WMo3Te8 in No. 44, biaxially strained by -1.5% in the (010) plane
functional: HSE06
calculated electronic band gap: 1.15 eV

Sc4Zn3Al in No. 166
functional: HSE06
calculated electronic band gap: 0.00 eV

SnGeO4 in I-4m2, -0.8% biaxial strain in the (001) plane
functional: evGW@r2SCAN
calculated electronic band gap: 4.16 eV

NaCaBN2 in No. 119
functional: PBE0
calculated electronic band gap: 3.72 eV

Ru2CuAl in No. 225
functional: HSE06
calculated electronic band gap: 0.00 eV

CrB-type calcium monosilicide, ε = -3% along [100], all other strain components zero
functional: HSE06
calculated electronic band gap: 0.00 eV

GeSi5 in No. 44, ε = -2.25% along [010], all other strain components zero
functional: TASK
calculated electronic band gap: 0.75 eV

Ba2ScNbO6 in No. 12, with the lattice vectors of Sr2ScNbO6
functional: HISS
calculated electronic band gap: 5.12 eV

Mg4Sc4CoNi in No. 65
functional: HISS
calculated electronic band gap: 0.00 eV

In2BiSbSe4 in No. 10
functional: LDA
calculated electronic band gap: 0.00 eV

Hf3TeSe in No. 63
functional: HSE12s
calculated electronic band gap: 0.00 eV

α-cristobalite germanium(IV) oxide, biaxially strained by -0.5% in the (100) plane
functional: PBEsol
calculated electronic band gap: 3.37 eV
experiment: unstrained GeO2 (rutile, P42/mnm): band gap = 4.68 eV (10 K, optical absorption)

Zr2Pt2PbSi in No. 160
functional: HSEsol
calculated electronic band gap: 1.22 eV

Y2ScNa3O6 in No. 12
functional: WC
calculated electronic band gap: 4.31 eV

Na2BaO2 in No. 164
functional: LDA
calculated electronic band gap: 2.67 eV

ZrSnTe in P4/nmm
functional: MS0
calculated electronic band gap: 0.00 eV